First-principles data

Fe3Si (Fm-3m) (+1.2% uniaxial strain along [001]) was studied in DFT-PBEsol, where its V/N equals 11 A^3/atom. When unstrained Fe3Si (Fm-3m) is measured, the volume is 11.24 Å³/atom (diffraction).

Within DFT-PBEsol, ordered La₂Rh₂Al₀.₅In₀.₅ (C2/m) is found to have a V/N of 22 A^3/atom.